Compound; Space group; System; Theory; Remark; Result; experimental value
trigonal TaNbCN; P3m1, trigonal; -; LDA (VWN); -; "density of states within about 0.2 eV of the Fermi energy 0.610 states/eV per atom; ⟨v_F⟩ 3.761 10⁵ m/s"; -
monoclinic ZrSnSe4; P2/m, monoclinic; -; PBEsol; -; density of states within about 0.2 eV of the Fermi energy 0.245 states/eV per atom; -
HfTiSe2Te2; -; sheet; LDA; -; density of states within about 0.2 eV of the Fermi energy 0.385 states/eV per atom; -
face-centered cubic Co; -; -; PBE; -; "density of states within about 0.2 eV of the Fermi energy 1.183 states/eV per atom; ⟨v_F⟩ 3.718 10⁵ m/s; spin polarization near the Fermi level -73.49 %; G_H 102.4 GPa; E_Hill 264.5 GPa; elastic stiffness c11 292.4 GPa"; "Young's modulus = 199.7 GPa (β (fcc), 298 K), C11 = 225 GPa (298 K); Co (P63/mmc): shear modulus = 75 GPa"
tetragonal RhCuAl4; I422, tetragonal; -; rSCAN; -; density of states within about 0.2 eV of the Fermi energy 0.368 states/eV per atom; -
FeNiP; P-62m; -; LDA; -; "density of states within about 0.2 eV of the Fermi energy 0.612 states/eV per atom; spin polarization near the Fermi level -66.29 %; maximum local spin moment 1.282 Bohr magnetons"; -
tetragonal Bi2O2Te; I4/mmm, tetragonal; -; WC; -; density of states within about 0.2 eV of the Fermi energy 0.046 states/eV per atom; -
tetragonal La2RuAlO6; P4/mmm, tetragonal; at 4.5 GPa; r²SCAN+rVV10; -; "density of states within about 0.2 eV of the Fermi energy 0.164 states/eV per atom; spin polarization near the Fermi level -83.06 %; maximum local spin moment 0.749 Bohr magnetons"; -
trigonal Ni2In3; P-3m1, trigonal; at 4 GPa; r2SCAN; -; density of states within about 0.2 eV of the Fermi energy 0.299 states/eV per atom; -
trigonal CuGe2SnO5; P3m1, trigonal; -; LDA; -; "density of states within about 0.2 eV of the Fermi energy 0.251 states/eV per atom; spin polarization near the Fermi level -46.59 %; maximum local spin moment 0.149 Bohr magnetons"; -
monoclinic Pt4GeSi3; Pm, monoclinic; -; PBEsol; -; density of states within about 0.2 eV of the Fermi energy 0.234 states/eV per atom; -
RuIrCo2; C2/m; -; PBE; -; "density of states within about 0.2 eV of the Fermi energy 1.449 states/eV per atom; ⟨v_F⟩ 3.310 10⁵ m/s; spin polarization near the Fermi level -8.51 %; maximum local spin moment 1.210 Bohr magnetons"; -
rhombohedral Ta4OsFe2Ir; R-3m, rhombohedral; -3.6% uniaxial strain along [0001], other dimensions held; PW91; -; "density of states within about 0.2 eV of the Fermi energy 0.787 states/eV per atom; spin polarization near the Fermi level 25.55 %; maximum local spin moment 1.753 Bohr magnetons"; -
trigonal PdNiIn3; P3m1, trigonal; +1.5% uniaxial strain along [0001]; PBE; -; "density of states within about 0.2 eV of the Fermi energy 0.301 states/eV per atom; applied uniaxial stress (σ > 0 for tension) 2.085 GPa"; -
monoclinic Cu3GeO4; Cm, monoclinic; on the lattice of Sn3GeO4; rev-vdW-DF2; -; density of states within about 0.2 eV of the Fermi energy 0.767 states/eV per atom; -
HfLu; P-6m2; -; WC; -; "density of states within about 0.2 eV of the Fermi energy 1.234 states/eV per atom; ⟨v_F⟩ 2.825 10⁵ m/s"; -
NaAu5; P6/mmm; -; PBEsol; -; density of states within about 0.2 eV of the Fermi energy 0.202 states/eV per atom; -
In5N2Sb3; I-4m2; +0.8% biaxial strain in the (001) plane; PBE; -; "density of states within about 0.2 eV of the Fermi energy 0.360 states/eV per atom; strain-induced change in total energy 0.374 meV per atom; mean in-plane stress (negative in compression) 0.327 GPa"; -
Nb2InC MAX phase; -; -0.75% biaxial strain in the (11-20) plane; revTPSS; -; density of states within about 0.2 eV of the Fermi energy 0.436 states/eV per atom; -
trigonal TaSiC2; P3m1, trigonal; -; LAK; -; density of states within about 0.2 eV of the Fermi energy 0.173 states/eV per atom; -
triclinic Sn5Si3; P1, triclinic; -; LDA; -; density of states within about 0.2 eV of the Fermi energy 0.198 states/eV per atom; -
hexagonal Cd3SeTe2; P-6m2, hexagonal; -; r2SCAN; -; density of states within about 0.2 eV of the Fermi energy 0.219 states/eV per atom; -
hexagonal WP; P6_3/mmc, hexagonal; -; PBE; -; "density of states within about 0.2 eV of the Fermi energy 0.389 states/eV per atom; ⟨v_F⟩ 6.638 10⁵ m/s; total energy with respect to the WC structure type 67.89 meV per atom"; -
FeCoPtNi; Pmmm; -; PBEsol; -; "density of states within about 0.2 eV of the Fermi energy 0.715 states/eV per atom; spin polarization near the Fermi level -41.38 %; maximum local spin moment 2.844 Bohr magnetons"; -
rhombohedral As2PI; R-3m, rhombohedral; at 4.5 GPa; LAK; -; "density of states within about 0.2 eV of the Fermi energy 0.458 states/eV per atom; ⟨v_F⟩ 9.010 10⁵ m/s"; -
MoReS3Te; P3m1; -; PBE+D3(BJ); -; "density of states within about 0.2 eV of the Fermi energy 0.484 states/eV per atom; spin polarization near the Fermi level 5.71 %; maximum local spin moment 0.225 Bohr magnetons"; -
W4Te3S5; -; atomically thin sheet, +1.5% biaxial strain in its plane; SCAN; -; density of states within about 0.2 eV of the Fermi energy 0.162 states/eV per atom; -
diamond cubic Sn; -; -; revPBE; -; "density of states within about 0.2 eV of the Fermi energy 0.081 states/eV per atom; G_H 20.33 GPa; E_Hill 50.81 GPa; elastic stiffness c11 53.12 GPa; elastic stiffness c12 24.16 GPa; elastic stiffness c44 25.52 GPa"; "C11 = 69 GPa (gray tin, 300 K), C12 = 29.3 GPa (gray tin, 300 K), C44 = 32 GPa (inelastic neutron scattering data); Sn (I41/amd): Young's modulus = 44.3 GPa (298 K); Sn (β (tetragonal), I41/amd): shear modulus = 20.6 GPa"
orthorhombic ZrSi3Ge4; Amm2, orthorhombic; -; PBE; doubtful; density of states within about 0.2 eV of the Fermi energy 0.163 states/eV per atom; -
hexagonal MoP; P-6m2, hexagonal; +2% biaxial strain in the (0001) plane; PBEsol; -; "density of states within about 0.2 eV of the Fermi energy 0.440 states/eV per atom; ⟨v_F⟩ 5.676 10⁵ m/s; strain-induced change in total energy 13.11 meV per atom; mean in-plane stress (negative in compression) 7.428 GPa"; -
orthorhombic RbLaCuO3; Imm2, orthorhombic; at 8 GPa; revTPSS; -; density of states within about 0.2 eV of the Fermi energy 0.142 states/eV per atom; -
hexagonal Li; P6_3/mmc, hexagonal; -; LAK; -; "density of states within about 0.2 eV of the Fermi energy 0.417 states/eV per atom; ⟨v_F⟩ 8.580 10⁵ m/s"; -